Al₇Mg (R3̄m, no. 166) by PET-MAD-S 1.6 (machine-learned potential) → lowest optical phonon at the zone centre (negative if imaginary) 63.42 cm⁻¹
BiCdBaF (P4/nmm, no. 129), uniaxial strain ∥ [001]: +2%, transverse dimensions constant by PBE → computed band gap 0.2 eV
cubic AlLaO₃, under uniaxial strain of -3% in the [111] direction by PBEsol → volume 11 Å³ per atom; vs measured: unstrained AlLaO3 (Pm-3m): volume 11.11 Å³/atom (diffraction)
HgNa₂O₂ (I4/mmm, no. 139), [100]–[001] shear strain: +1.2% by LDA (remark: doubtful) → lowest optical phonon at the zone centre (negative if imaginary) 103.9 cm⁻¹